1. Y$_2$TiIn$_2$ (Immm), in the Y$_2$ScIn$_2$ lattice: HSE06 net moment 0.4 μB per atom
2. BiNbO4 (C2/c), +2% biaxial strain in the (001) plane, other dimensions held: LC-ωPBE calculated band gap 8.9 eV [measured: BiNbO4 (Pnna): optical gap 3.08 eV (at an unstated temperature, by diffuse reflectance, on a polycrystal)]
3. LuMoN$_3$ (Ama2): SCAN+rVV10 volume 14 Å³ per atom
4. NbCoSi (F-43m), +4.5% uniaxial strain along [111]: rSCAN volume 15 Å³ per atom